Calculated properties

Pt4MoNb (space group Pmmm) | PET-OMat-S (machine-learned potential) | volume per atom 15.8 Å^3/atom
Al3InAs2Sb2 (space group P3m1) | PBEsol | volume per atom 27.1 Å^3/atom
NiPt4 (space group I4/m) | PET-OMat-S (machine-learned potential) | volume per atom 14.7 Å^3/atom
AgMo4Nb2Ti (space group C2/m) | r2SCAN | volume per atom 16.4 Å^3/atom
CoRh2Ir8 (space group C2/m) | r²SCAN+rVV10 | volume per atom 13.7 Å^3/atom
scheelite-type RbO4I | PBEsol | volume per atom 19.2 Å^3/atom [measured: volume = 19.04 Å³/atom (diffraction)]
NaGaSi (space group P63/mmc) | r²SCAN+D3(BJ) | volume per atom 21.9 Å^3/atom
Zr3Mn2S8 (space group C2/m) | PET-OMat-S (machine-learned potential) | volume per atom 21.7 Å^3/atom
orthorhombic-II HfO2 | SevenNet-0 (machine-learned potential) | volume per atom 10.1 Å^3/atom [measured: HfO2 (P21/c): volume = 11.53 Å³/atom (diffraction)]
Nb3Ta5O12 (space group P1) | r2SCAN | volume per atom 13.7 Å^3/atom
CdCa2N2 (space group I4/mmm) | PBEsol | volume per atom 16.9 Å^3/atom
CsKPdH6 (space group F-43m) | PBEsol | volume per atom 17.4 Å^3/atom